DFT results

CuNi3Co3 (space group R3m) was studied in GGA-PBEsol, where its a-axis length equals 2.455 Å and its c-axis length equals 42.32 Å. Within r²SCAN, the Co_Pd defect (14-fold site) in Pd5YMgP2 (space group P4/mmm) (1 in 20) is found to have an a-axis length of 4.080 Å, a c-axis length of 8.508 Å, an average distance from the dopant site to its 14 nearest neighbors of 2.868 Å and a per-atom volume change ΔV/V0 of -0.331 %. O substituting for F (site 4 of 5) in NaZr2VF11 (space group C2/m) (1 in 22) was studied in r²SCAN, where its a-axis length equals 9.084 Å, its unit cell dimension b equals 6.750 Å, its c-axis length equals 7.735 Å, its average nearest-neighbor distance at the doped site equals 1.783 Å and its per-atom volume change ΔV/V0 equals -1.750 %. Within r²SCAN, CuLa6Se5 (space group C2/m) is found to have an a-axis length of 7.492 Å, a unit cell dimension b of 12.96 Å and a c-axis length of 7.483 Å. Within GGA-PBEsol, BaMoFeP2 (space group I-4m2) is found to have an a-axis length of 3.878 Å, a c-axis length of 12.86 Å, a volumetric mass density of 6.029 g/cm³, a mean nearest-neighbour (NN) spacing of 2.548 Å and a closest atom–atom distance of 2.353 Å. Within GGA-PBEsol, the La_Nd defect in Ru2NdSi2 (space group I4/mmm) (1 in 5) is found to have an a-axis length of 4.174 Å, a c-axis length of 9.665 Å, an average distance from the dopant site to its 18 nearest neighbors of 3.252 Å and a per-atom volume change ΔV/V0 of 0.853 %. Within r²SCAN, InBi2S4Cl (space group C2/m) is found to have an a-axis length of 12.53 Å, a unit cell dimension b of 3.916 Å and a c-axis length of 8.852 Å. The W_V defect in RuVTa6 (space group I4/mmm) (1 in 4) was studied in r²SCAN, where its a-axis length equals 4.538 Å, its c-axis length equals 13.10 Å, its average distance from the dopant site to its 8 nearest neighbors equals 2.766 Å and its per-atom volume change ΔV/V0 equals 0.428 %. As measured, BiGaO3 (Pcca) has a = 5.416, b = 5.133, c = 9.937 Å (time-of-flight neutron powder diffraction, on the paper's own axes). BiGaO3 (space group Pcca) was studied in r²SCAN, where its a-axis length equals 5.444 Å, its unit cell dimension b equals 5.155 Å and its c-axis length equals 9.966 Å. Within r²SCAN, the In_Sn defect in SnIrLa (space group P31m) (1 in 9) is found to have an a-axis length of 7.508 Å, a c-axis length of 4.258 Å, an average distance from the dopant site to its 12 nearest neighbors of 3.198 Å and a per-atom volume change ΔV/V0 of 0.126 %. Within HSE06+D3, PtSnS2Te2 (space group Pm) is found to have an a-axis length of 5.859 Å, a unit cell dimension b of 3.822 Å, a c-axis length of 6.543 Å and a lattice angle β of the conventional cell of 91.50 degrees. Ni2PtFe (space group I4/mmm) was studied in GGA-PBEsol, where its a-axis length equals 3.639 Å, its c-axis length equals 7.219 Å, its volumetric mass density equals 12.80 g/cm³, its mean nearest-neighbour (NN) spacing equals 2.563 Å and its closest atom–atom distance equals 2.563 Å.